DFT results

As measured, BaAl2Ge2 (I4/mmm) has a volume of 23.56 Å³/atom (diffraction). BaAl2Ge2 (barium aluminum germanide) in Fmmm was studied in PET-OMat-S (machine-learned potential) (remark: doubtful: it relaxed to a cell whose proportions differ from the given one's by over 8%), where its atomic volume equals 24.2 Å³/atom.

Within PBEsol, CsYSe2 in R-3m is found to have an atomic volume of 31.3 Å³/atom.

Within r2SCAN, InGa2AlSb4 (indium gallium aluminum antimonide) in P-42m ((001)-plane biaxial strain: -1%) is found to have an atomic volume of 30.2 Å³/atom.

Within LDA, BaSrMgAs2 (barium strontium magnesium arsenide) in Cm is found to have an atomic volume of 29.3 Å³/atom.

Within PBEsol, LiAgAl2Se3Te in P1 is found to have an atomic volume of 24.8 Å³/atom.

Within vdW-DF3-opt2, CuPt-ordered GaAlAs2 in R3m (at 2 GPa) is found to have an atomic volume of 22.6 Å³/atom.

Within PET-MAD-S 1.6 (machine-learned potential), intermetallic Ta7In in Fm-3m is found to have an atomic volume of 18.6 Å³/atom.

Within r2SCAN, intermetallic AgYPd2 in P4/mmm is found to have an atomic volume of 18.5 Å³/atom.

intermetallic Ti2Ag in I4/mmm (-0.5% uniaxial deformation along [001]) was studied in SevenNet-l3i5 (machine-learned potential), where its atomic volume equals 17.4 Å³/atom.

Within PBEsol, ScPd6Sb in P4/mmm is found to have an atomic volume of 15.5 Å³/atom.

Experimentally, unstrained Cu3SbS4 (I-42m) has a volume of 19.49 Å³/atom (diffraction). Within r2SCAN, famatinite Cu3SbS4 in I-42m (-1% uniaxial strain along [100]) is found to have an atomic volume of 19.3 Å³/atom.

Within LDA, Sc2SbSe in P4/mmm is found to have an atomic volume of 21.4 Å³/atom.

Within r2SCAN, intermetallic CoCu8 in I4/mmm is found to have an atomic volume of 11.5 Å³/atom.

LaNaOTe in P4/nmm was studied in BEEF-vdW, where its atomic volume equals 24.6 Å³/atom.

Within HSEsol, NbHfTaC3 (niobium hafnium tantalum carbide) in Imm2 is found to have an atomic volume of 11.3 Å³/atom.

Within r2SCAN, intermetallic Zr2GaAl3 in R-3m is found to have an atomic volume of 17.3 Å³/atom.

Sc3GeSe2 in Immm (+3% uniaxial deformation along [100]) was studied in r2SCAN, where its atomic volume equals 21.0 Å³/atom.

MgPt5As in P4/mmm was studied in vdW-DF-C09, where its atomic volume equals 15.9 Å³/atom.

Within optPBE-vdW, SbSe in P-3m1 is found to have an atomic volume of 29.2 Å³/atom.

In the lab, SiC (R3m) at ambient pressure shows a volume of 10.35 Å³/atom (diffraction). carborundum in Cmmm (at 8 gigapascals) was studied in r2SCAN+D3(BJ), where its atomic volume equals 13.4 Å³/atom.

In3P2Sb in Imm2 was studied in PET-MAD-S 1.6 (machine-learned potential), where its atomic volume equals 28.5 Å³/atom.

pyrochlore Lu2Zr2O7 in Fd-3m was studied in HSE06, where its atomic volume equals 12.8 Å³/atom.

Within rev-vdW-DF2, MgTl2O2 (magnesium thallium oxide) in R-3m is found to have an atomic volume of 17.0 Å³/atom.

Within rev-vdW-DF2, PdPtS4Cl4 in P-1 is found to have an atomic volume of 20.8 Å³/atom.